DFT results

When an Al_Sn center (site 3 of 4) in monoclinic GeSn4 (C2/m) (1 in 24) is calculated with DFT (PBEsol), the lattice constant a is 7.759 Å, the lattice constant b is 4.483 Å, the lattice constant c is 18.58 Å, the mean distance from the doped site to its 4 nearest neighbours is 2.658 Å and the change in volume per atom is -1.298 %.

We ran DFT (PBEsol) on orthorhombic Ti2SnO6 (C222) and found that its calculated band gap is 3.5 eV.

When the (10-10) ZnO surface (8.5 Å film) is calculated with DFT (PBE), the electron affinity is 4.8 eV. Measurements on it find an electron affinity of 4.6 eV (single crystal, (10-10) face, sputtered and annealed, extrapolated to time zero after annealing, ARUPS).

When the (001) MoSi2-type Hf2Cu surface (16.8 Å film) is calculated with DFT (PBE), the density of states within about 0.2 eV of the Fermi level is 1.413 states/eV per atom.

When the (110) beta-Zn2V2O7 surface (C2/m) (10.1 Å film) is calculated with LDA+U, the electron affinity is 5.2 eV.

We ran DFT (PBE) on the (100) orthorhombic Pd3Fe surface (Pmmn) (6.7 Å film) and found that its net magnetic moment is 1.1 μB/atom.

When a neutral Bi vacancy (site 2 of 2) in a sheet of Bi2InSbTe6 (20-atom cell) is calculated with PBE+D3 (remark: doubtful), the work function is 5.3 eV.

When the (111) surface of YSn3 (Pm-3m) (8.0 Å film) is calculated with DFT-LDA, the work function is 4.2 eV.

We ran PBEsol+D3(BJ)+SOC on a sheet of SnSTe (P3m1) (1 layer) and found that its density of states within about 0.2 eV of the Fermi level is 0.350 states/eV per atom.

When tetragonal GeS2 (I-42d) is calculated with PBE0, the calculated band gap is 4.3 eV. When GeS2 (amorphous) is measured, the optical gap is 3.15 eV.

When tetragonal SiGe3 (P-4m2) is calculated with DFT (PBE), the highest zone-centre vibration of the computed cell is 383.9 cm⁻¹.

When zinc-blende CdTe (F-43m) is calculated with AM05, the bulk modulus is 39 GPa. Experiment gives it a bulk modulus of 42.4 GPa.

We ran LAK on the (11-20) rhombohedral In4GaP3As2 surface (R3m) (8.3 Å film) (remark: doubtful: it includes the strain energy of another functional's geometry) and found that its surface energy is 0.6 J/m2.

We ran rev-vdW-DF2 on ScHO2 (Cmc21) and found that its volume is 11 Å³/atom.

We ran DFT (PBE) on In substituting for Si in B20 CoSi (P213) (1 in 16) and found that its calculated gap between filled and empty levels is 0.000 eV.

When the (11-20) rhombohedral GaBAs2 surface (R3m) (3.7 Å film) is calculated with DFT (PBEsol), the electron affinity is 4.1 eV.

When Sn4S7Se (P3m1) is calculated with HSE06@PBE, the calculated widest gap near the Fermi level is 1.345 eV and the calculated gap between filled and empty levels is 1.345 eV.

We ran DFT (PBEsol) on a neutral P_i center in cubic NiP3 (Im-3) (32-atom cell, Ni-rich) and found that its formation energy is 2.3 eV.

When a neutral Li interstitial in Li8PbO6 (R-3) (30-atom cell) is calculated with TPSS (remark: doubtful), the net spin moment of the cell is 0.125 μB and the largest spin moment on one atom is 0.027 μB.

When the (010) monoclinic PdNiGe2 surface (P2_1/m) (3.6 Å film) is calculated with PW91, the density of states within about 0.2 eV of the Fermi level is 0.623 states/eV per atom.

When a (010) slab of GaAl2N3 (about 14 Å thick ({110} on the underlying cubic axes), with Y for the outermost Al) is calculated with DFT (PBEsol), the ionization energy is 3.0 eV.

When the (100) γ-P3N5 surface (5.2 Å film) is calculated with LAK, the electron affinity is 4.7 eV.

When hexagonal LiHg3 (P6_3/mmc) is calculated with DFT (PBEsol), the formation energy is -0.3 eV/atom. Experiment gives LiHg3 (P63/mmc) a formation enthalpy of -112.1 kJ/mol (291 K, thermochemical data quoted from Bichowsky and Rossini).

When a Li_Au center in monoclinic AuCu3Sn4 (C2/m) (1 in 4) is calculated with PET-OMat-S (machine-learned potential), the substitution energy is 0.3 eV.